PET-OMat-S (machine-learned potential) gives FeSi2 [P4/mmm] (remark: without LO-TO splitting) a highest zone-center phonon of 533 cm⁻¹.
HSE06 gives Fr2CdH4 [I4/mmm] (+5.4% shear strain between [001] and [110]) a computed band gap of 2.3 eV.
PET-MAD-S 1.6 (machine-learned potential) predicts that Sn2GeSi [C2] has a volume of 28 Å³ per atom.
HSEsol predicts that Mg2 Pd3 Sb1 [P-3m1, No. 164] has a volume of 16 Å³ per atom.
r2SCAN predicts that Al5 C3 N1 [P63mc, No. 186] (under biaxial strain of +2% in the (0001) plane, other dimensions fixed) has a lowest optical phonon at the zone centre (negative if imaginary) of 83.88 cm⁻¹, a mean electronic relative permittivity of 6.623 and a long-wavelength refractive index (mean over directions) of 2.574.
LDA predicts that Ca1 La2 O4 [Fd-3m, No. 227] (remark: doubtful: it includes the strain energy of another functional's geometry) has a formation energy of -3.4 eV per atom.
As measured, unstrained LaCuO2 (R-3m) has a volume of 18.10 Å³/atom (diffraction). HSE06 gives delafossite LaCuO2 [R-3m] (-1.2% biaxial strain in the (0001) plane) a volume of 18 Å³ per atom.
r2SCAN predicts that HfNb2O7 [Pa-3] (at 4 GPa) has a lattice constant a of 8.810 Å, a density of 4.627 g/cm³, a mean distance to the nearest neighbour of 1.846 Å, a shortest distance from Hf to its first shell of neighbours of 2.042 Å, a longest distance from Hf to its first shell of neighbours of 2.042 Å and a change in volume of -12.06 %.